At the r2SCAN+rVV10 level, fluorite-type BaCl₂ shows a ΔE_f of -3.0 eV atom⁻¹. Experimentally, BaCl2 (α, Pnma) has a formation enthalpy of -858.6 kJ/mol (298.15 K, solution calorimetry).

At the DFT (r2SCAN) level, orthorhombic CaLu₂Rh₂GeSi₂ in Cmcm shows an atomic volume of 19 Å³/atom.

At the DFT (r2SCAN) level, a (010)-oriented surface of orthorhombic WAlGe in Fdd2 shows a work function Φ of 4.4 eV.

According to DFT (r2SCAN), a (111)-oriented surface of orthorhombic Mo₂C in Pnnm has a work function Φ of 4.8 eV. When Mo2C (phase not stated) is measured, the work function is 4.74 eV.

According to DFT (r2SCAN), tetragonal ScNbO₄ in I4̄m2 has an atomic volume of 13 Å³/atom.

At the hybrid DFT (HSE06) level, triclinic Dy₃Sc₂Ga₃O₁₂ in P1 (remark: 4f levels left out) shows a calculated min. direct gap of 6.18 eV and a calculated electronic band gap E_g with SOC included of 6.17 eV.

According to DFT (r2SCAN), hexagonal CuW₂N₃ in P6₃/mmc (face: (0 0 1), rich: N) has an E_surf of the energetically preferred (001) termination in the N-rich limit of 2.07 J m-2 and a (001) work function (most stable termination, N-rich limit) of 7.27 eV.

According to r2SCAN+rVV10, cubic Y₄CuTe₃ in Pm3̄m has a mass per unit volume of 5.98 g/cm^3, an energy above the convex hull of competing phases of 144 meV/atom, a cohesion energy of 4.75 eV atom⁻¹ and an electronic density of states at the Fermi level N(E_F) of 0.60 per eV per atom.

According to hybrid DFT (HSE06), KCuO in Ibca has an atomic volume of 20 Å³/atom. As measured, KCuO (I-4m2) has a volume of 19.82 Å³/atom (diffraction).

At the r2SCAN+rVV10 level, MgSnO2(OH)2 in C2/m shows a ΔE_f of -1.9 eV atom⁻¹.

According to DFT (r2SCAN), monoclinic Sc₅HfN₄ in C2/m has a magnetic moment of 0.0 Bohr magnetons per atom.

According to DFT (r2SCAN), Rb5Li4CuMg2Zn3TeS9 in P1 has a r2SCAN electronic dielectric constant of 4.14.

According to DFT (r2SCAN), a V_O⁰ center in rhombohedral Sc₆IrO₁₂ in R3̄ has a total magnetic moment change ΔM upon vacancy formation of 1.93 μ_B.

At the DFT (r2SCAN) level, tetragonal Fe₅As₄ in I4/m shows a mean surface energy of the equilibrium morphology of 0.71 J m-2, a surface area fraction of the dominant form on the equilibrium crystal shape of 69 %, a Wulff shape flatness of 1, a Wulff shape elongation of 1.73, an equilibrium crystal shape (ECS) sphericity Ψ of 0.84 and an E_f of a 5 nm nanoparticle of 0.003 eV atom⁻¹.

At the TASK level, monoclinic AgGaCl₄ in P2₁/c shows a calculated energy band gap of 4.7 eV.

At the DFT (r2SCAN) level, cubic Zr₂CoSb₂ in F4̄3m shows an atomic volume of 21 Å³/atom.

At the the study of a defect (r2SCAN, against HSE06's band edges) level, a Mg_Sc center in cubic YSc₃S₆ in Ia3̄ shows a defect formation energy at mid-gap under the most favorable growth conditions of 0.43 eV.

At the DFT (r2SCAN) level, rhombohedral Mg₁₅ZrTi₁₆O₄₈ in R3 shows a ΔE_f of -3.2 eV atom⁻¹.

At the DFT (r2SCAN) level, trigonal Cu₁₈MnIn₉Ga₇HfO₃₆ in P3m1 shows a mass per unit volume of 6.40 g/cm^3, an energy above the convex hull of competing phases of 79 meV/atom and a cohesion energy of 4.53 eV atom⁻¹.

At the DFT (r2SCAN) level, tetragonal CsGaTe₂ in I4/mcm shows a G of 10 GPa and a Young's modulus of 26 GPa.

At the DFT (r2SCAN) level, a (001)-oriented surface of monoclinic Li₂MgNb₄O₈ in P2/m (remark: may be polar) shows a surface energy per unit area of 2.0 J m-2.

According to r2SCAN+U+rVV10, monoclinic CoSeO₃·H₂O in P2₁/c has a mass per unit volume of 3.93 g/cm^3 and an energy above the convex hull of competing phases of 8 meV/atom.

According to DFT (r2SCAN), a (12̄2)-oriented surface of triclinic LiCr₄N₅ in P1̄ has a surface energy per unit area of 1.2 J m-2.

At the DFT (r2SCAN) level, SrYMgTaO6 in Pc shows a mass per unit volume of 6.49 g/cm^3, an energy above the convex hull of competing phases of 24 meV/atom and a cohesion energy of 6.66 eV atom⁻¹.

At the DFT (r2SCAN) level, triclinic GdZr₆NbO₁₆ in P1 shows a mass per unit volume of 6.03 g/cm^3, an energy above the convex hull of competing phases of 38 meV/atom and a cohesion energy of 7.37 eV atom⁻¹.

According to DFT-PBEsol, the (110) surface of karrooite (MgTi2O5) in Cmcm has a surface energy per unit area of 0.8 J m-2.

At the DFT (r2SCAN) level, Ca8Mn15BeP16 in P1 shows a largest atom-resolved magnetic moment of 3.90 μ_B, a μ_0M of 0.08 T and a FM stabilisation energy against the most favourable competing order of -400 meV per magnetic atom.

According to r2SCAN+rVV10, a (213̄0)-oriented surface of hexagonal Cd(SH)Br in P6₃mc has a surface energy per unit area of 0.3 J m-2.

According to r2SCAN+U+rVV10, CuZr2O5 in P-1 has a calculated min. direct gap of 2.06 eV.

According to DFT (r2SCAN), a (021)-oriented surface of orthorhombic TiTaFeCoAs₂ in Pmm2 (spin polarization neglected) (remark: may be polar) has a surface energy per unit area of 2.4 J m-2.

At the r2SCAN, without spin-orbit coupling, over all directions level, orthorhombic Bi₃GaO₆ in Cmc2₁ shows a m_e* of 0.96 m₀.

According to hybrid DFT (HSE06), orthorhombic Mg₂InAsTe₂ in Cmc2₁ has a calculated min. direct gap of 2.32 eV and a calculated electronic band gap E_g with SOC included of 2.12 eV.